* infinite-layer SrCuO2, +1.6% biaxial strain in the (001) plane, other dimensions held: optPBE-vdW (remark: without LO-TO splitting) maximum zone-center phonon frequency (no LO-TO splitting) 429 cm⁻¹ [measured: unstrained SrCuO2 (Cmcm): highest zone-centre phonon = 580 cm⁻¹ (single crystal, polarized far-infrared reflectivity fit)]
* CdRhF6 (space group No. 148): vdW-DF-C09 net spin moment 0.12 μB per atom
* Cd2Be3S3Se2 (space group No. 160): DFT-PBEsol volume 19.1 Å³/atom
* Li2H4O2BrI (space group Pmm2): HSE06+BSE n_BSE(589 nm) 1.936